Computed values

| Compound | Space group | System | lab value | Functional | Remark | Result |
|---|---|---|---|---|---|---|
| Rb2GeF4Br2 | No. 139 | (100) plane strained biaxially by +0.75% | - | B3PW91 | - | calculated smallest direct gap 5.765 eV |
| Be2SnSiP4 | No. 82 | - | - | PET-OMAD-S (machine-learned potential) | without LO-TO splitting | maximum zone-center phonon frequency (no LO-TO splitting) 617 1/cm |
| Cd3AsBr3 | Pm | - | - | DFT (PBEsol) | - | lowest ω_opt(Γ) (< 0 if imaginary) 24.47 1/cm |
| intermetallic TiPtCu4 | No. 216 | +1.5% [110]/[001] shear strain | - | r2SCAN meta-GGA | - | electronic density of states near the Fermi level (within about 0.2 eV) 0.373 states/eV per atom; E_strained − E_unstrained 0.567 meV per atom; σ_shear 1.019 GPa |
| intermetallic RuRh2Zn | No. 123 | - | - | SCAN | - | ΔH_f -0.16 eV per atom |
| intermetallic Cr2MoRu | No. 166 | - | - | DFT (PBEsol) | - | D_calc 9.716 g/cc; mean NN distance 2.555 Å; a 4.175 Å; c lattice constant 10.23 Å; mean distance d_avg of the 8 nearest atoms from the Ru site 2.556 Å |
| Be4CdZn3S8 | P3m1 | - | - | HLE16 | - | hole conductivity effective mass (directional harmonic mean) 0.988 m_0 |
| intermetallic LaTiPt2Al | No. 119 | - | - | DFT (PBEsol) | - | ΔH_f -0.99 eV per atom |
| HfZr2Zn3Al6 | C2/m | - | - | r2SCAN meta-GGA | - | ΔH_f -0.49 eV per atom |
| tetragonal ZrO2 | - | under uniaxial strain of -2% in the [001] direction | unstrained ZrO2 (tetragonal (Y-TZP), P42/nmc): thermal conductivity 3 W/(m K) (ceramic, yttria-stabilised); unstrained ZrO2 (tetragonal, P42/nmc): thermal conductivity 2.5 W/(m K) (ceramic, 293 K, Y2O3-stabilised (Y-TZP)) | r2SCAN meta-GGA | - | lowest ω_opt(Γ) (< 0 if imaginary) 118.9 1/cm; orientation-averaged phonon thermal conductivity at room temperature 6.577 W m⁻¹ K⁻¹; lattice thermal conductivity perpendicular to the c axis at room temperature 7.266 W m⁻¹ K⁻¹; c-axis component of the lattice thermal conductivity tensor at room temperature 5.199 W m⁻¹ K⁻¹; average κ_L at room temperature (isotopically pure) 6.604 W m⁻¹ K⁻¹ |
| intermetallic Zn7Rh | No. 225 | - | - | r2SCAN meta-GGA | - | D_calc 8.488 g/cc; mean NN distance 2.686 Å; a 7.598 Å; mean distance d_avg of the 12 nearest atoms from the Zn site 2.686 Å |
| Ga3Al2As4Sb | No. 160 | - | - | PET-OMAD-S (machine-learned potential) | without LO-TO splitting | maximum zone-center phonon frequency (no LO-TO splitting) 359 1/cm |
| MgGaAlO4 (magnesium gallium aluminum oxide) | No. 74 | - | - | MACE-MPA-0 (machine-learned potential) | - | ΔH_f -2.70 eV per atom |
| intermetallic MgHfCoGa | No. 216 | - | - | DFT (PBEsol) | without LO-TO splitting | maximum zone-center phonon frequency (no LO-TO splitting) 291 1/cm |
| MgZn5S4Te2 | No. 156 | - | - | DFT (PBEsol) | - | lowest ω_opt(Γ) (< 0 if imaginary) 20.92 1/cm; orientation-averaged phonon thermal conductivity at room temperature 4.412 W m⁻¹ K⁻¹; lattice thermal conductivity perpendicular to the c axis at room temperature 5.433 W m⁻¹ K⁻¹; average κ_L at room temperature (isotopically pure) 4.522 W m⁻¹ K⁻¹ |
| Si2N2O | No. 36 | - | refractive index 1.855 (at 589 nm, middle principal value) | DFT (PBEsol) | - | ε_∞ (isotropic average) 3.405; directionally averaged long-wavelength refractive index 1.845 |
| intermetallic Ru5Cu3 | No. 187 | - | - | PET-OMAD-S (machine-learned potential) | - | polycrystalline shear modulus in the Voigt-Reuss-Hill approximation 114.7 GPa; polycrystalline Young's modulus (Hill) 295.4 GPa; elastic modulus C11 429.6 GPa; elastic modulus C12 159.1 GPa; elastic modulus C13 132.3 GPa; elastic modulus C33 390.2 GPa |
| intermetallic La5YAu4Li2 | No. 107 | - | - | MACE-MPA-0 (machine-learned potential) | - | polycrystalline shear modulus in the Voigt-Reuss-Hill approximation 15.19 GPa; polycrystalline Young's modulus (Hill) 40.72 GPa; elastic modulus C11 73.33 GPa; elastic modulus C12 30.40 GPa; elastic modulus C13 32.25 GPa; elastic modulus C33 51.93 GPa |
| YAgSSe | No. 166 | - | - | MACE-MPA-0 (machine-learned potential) | without LO-TO splitting | maximum zone-center phonon frequency (no LO-TO splitting) 273 1/cm |
| Cs2AgF5 (cesium silver fluoride) | No. 123 | - | - | PET-MAD-S 1.6 (machine-learned potential) | - | mean atomic volume 22.1 Å^3/atom |
| CuSc2AsS2 | I-4m2 | - | - | HSE06 hybrid DFT | - | lowest ω_opt(Γ) (< 0 if imaginary) 48.94 1/cm |
| MgLu2HfO6 (magnesium lutetium hafnium oxide) | No. 148 | - | - | HSEsol | without LO-TO splitting | maximum zone-center phonon frequency (no LO-TO splitting) 696 1/cm |
| Ba2Sr2As2O | No. 139 | - | - | r2SCAN meta-GGA | - | bulk modulus B_0 47 GPa |
| wolframite-type GaTaO4 | P2/c | +2.4% biaxial strain in the (001) plane, other dimensions held | - | evGW@r2SCAN | - | calculated smallest direct gap 6.025 eV |